DFT results

crystal; symmetry; method; calculated band gap E_g [eV]; experiment
LaCo3O6; Cmcm, #63; HSE06; 4.12; -
Zn3In8Sn3N14; P21, #4; HSE06; 0.97; -
LaAuO2; R-3m; HSE06; 3.72; -
ScAlCO; P63mc, #186; r²SCAN+rVV10; 1.49; -
Mo2SiS6; P-3m1, #164; HSE06; 1.19; -
SrSi2; P6/mmm; r2SCAN; 0.00; SrSi2 (P4132): band gap 0.04 eV (infrared optical conductivity)
inverse spinel Mg2SnO4; Imma; HSE06; 4.48; -
Na3Zr4Se7; C2/m; r2SCAN; 0.00; -
CoBO3; R-3c; r²SCAN+U+rVV10; 1.87; -
RbPbTiTaS6; P21/m, #11; r2SCAN; 0.69; -
SrTa2Si4O14; Amm2, #38; HSEsol; 5.42; -
WSbOF9; P4/n; HSE06; 6.10; -
FeAuO2; P42/mcm, #132; r²SCAN+U; 0.56; -
Ba3Y4O9; R-3c, #167; r2SCAN; 4.44; Ba3Y4O9 (R3): band gap 5.59 eV (powder, diffuse reflectance)
Li2HgSiTe4; I-42m, #121; HSE06+D3; 1.73; -
BiSe; R-3m, #166; HSE06+D3; 0.00; -
wurtzite GeC; -; HSE06; 3.24; -
MgBeTe2; Pna21; HSE06; 3.24; -
Zn2InPN4; Pmn21, #31; HSE06; 2.85; -
Na4InGa3Bi2Sb14; Pm, #6; HSE06; 0.61; -
Lu2Cu2O5; Pna21; HSE06; 3.63; -
KBC5; Pmm2, #25; GW (G0W0@r²SCAN); 0.25; -
AgCuZn2Au2Si2Te8; P1; HSE06; 1.16; -
NaBaMgGeN3; C2/m; HSE06; 2.87; -
CaLaNb2O3N3; Pm; HSE06; 2.61; -
Fe3GaTe2; P63/mmc, #194; r2SCAN; 0.00; -
BaGeSi; Pmn21; DD-RSH-CAM with spin-orbit coupling; 1.12; -
FeNiGe2P6; C2, #5; HSE06; 0.00; -
YBe2(BO3)2(OH); C2, #5; HSE06 with spin-orbit coupling; 7.33; -
BiTiTaO6; Pna21; r²SCANh; 3.66; -
fluorite-type SrF2; -; HSE06; 9.10; -
InGaO2; R-3m, #166; r2SCAN; 0.00; -